Simulation summary

- In2PO5 (P-1), (001) in-plane biaxial strain of -0.5%: GGA-PBEsol atomic volume 12.5 A^3/atom [measured: unstrained In2PO5 (P-1): volume = 12.28 Å³/atom (diffraction)]
- In3Al3As3Bi2Sb (Cm): GGA-PBE mean In-site bond distance (CN = 4) 2.789 Å
- W3Pt (Pm-3m): SevenNet-l3i5 (machine-learned potential) formation energy per atom -0.03 eV atom⁻¹
- Co2Ru (P-3m1), with the lattice vectors of FeCo2: GGA-PBEsol mean density of states in a window of roughly ±0.2 eV centred on E_F 1.346 states/eV per atom, ⟨v_F⟩ 3.483 10⁵ m/s, degree of spin polarisation around E_F -12.64 %, largest on-site spin moment 1.121 Bohr magnetons, directionally averaged bare plasma frequency 7.859 eV, basal-plane Drude plasma energy ħω_p 8.235 eV
- W3Ta (Fm-3m): GGA-PBEsol lowest q = 0 optical phonon frequency ν_opt (minus sign if imaginary) 177.3 cm^-1
- ReMoW2S8 (P3m1), applied [1-100]–[0001] shear of +1.5%: GFN1-xTB (tight binding) (remark: doubtful: it relaxed to a cell whose proportions differ from the given one's by over 8%) mean density of states in a window of roughly ±0.4 eV centred on E_F 0.239 states/eV per atom, elastic strain energy 0.098 meV per atom, τ 0.122 GPa
- VTaO5 (I4mm), under an applied pressure of 12 GPa: rev-vdW-DF2 atomic volume 15.6 A^3/atom [measured: VTaO5 (Pnma) at ambient pressure: volume = 16.19 Å³/atom (diffraction)]
- NiRu7 (Im-3m): GGA-PBEsol atomic volume 13.4 A^3/atom
- B1 cadmium selenide, starting from the Pmmn structure: PBE+D4 atomic volume 23.0 A^3/atom [measured: CdSe (P63mc): volume = 28.05 Å³/atom (diffraction)]
- w-BN (P63mc), +2% uniaxial strain along [0001]: PBE0@PBE calculated VBM–CBM gap 7.20 eV [measured: unstrained BN (phase not stated): band gap = 6.0 eV (indirect)]
- FeCo (R-3m), on the lattice of IrCo: GGA-PBEsol magnetic moment per atom 2.18 μB/atom [measured: unstrained FeCo (Pm-3m): saturation moment per atom = 2.4 μB (nearly complete atomic order)]
- Cu2GaAlS4 (I-4), +1.5% biaxial strain in the (001) plane: vdW-DF2 m_e* 0.17 mₑ
- Zr2HfO6 (Immm): PET-MAD-S 1.6 (machine-learned potential) atomic volume 10.9 A^3/atom
- CdSnPAs (R3m), -0.8% uniaxial strain along [0001]: GGA-PBEsol mean density of states in a window of roughly ±0.2 eV centred on E_F 0.232 states/eV per atom, ⟨v_F⟩ 3.734 10⁵ m/s, elastic strain energy 0.413 meV per atom, uniaxial stress (tension positive) -0.587 GPa
- NbTi3Si4 (Pmmm): SevenNet-l3i5 (machine-learned potential) formation energy per atom -0.48 eV atom⁻¹
- dimolybdenum carbide (Pbcn): PET-OMat-S (machine-learned potential) atomic volume 12.5 A^3/atom
- HgCoPb2O4 (P4/mmm): GGA-PBEsol atomic volume 16.2 A^3/atom
- NdFeAuSi3 (P-6m2): GGA-PBE a-axis lattice constant 5.363 Å, cell parameter along the c axis 3.976 Å, mass per unit volume 8.071 g/cm3, mean nearest-neighbour distance 2.580 Å
- Pd2LaSi3 (P6/mmm), with the lattice vectors of LaPd2Ga3: r²SCAN calculated VBM–CBM gap 0.00 eV
- Ti2CoCu (P4/mmm): GGA-PBEsol atomic volume 13.3 A^3/atom
- barium iron tantalate (P4/mmm), applied [001]–[110] shear of +1.5%: LAK mean density of states in a window of roughly ±0.2 eV centred on E_F 0.089 states/eV per atom, degree of spin polarisation around E_F -42.65 %, largest on-site spin moment 4.100 Bohr magnetons
- BiSb3Se3Te3 (R3m), uniaxial [100] strain of +1.6%: PBE+D3 elastic strain energy 1.491 meV per atom, uniaxial stress (tension positive) 0.925 GPa
- CaSrSbI (Pmmm): PET-OMAD-S (machine-learned potential) atomic volume 34.5 A^3/atom
- PtGeSi (I-4m2): GGA-PBEsol mean density of states in a window of roughly ±0.2 eV centred on E_F 0.468 states/eV per atom, ⟨v_F⟩ 7.051 10⁵ m/s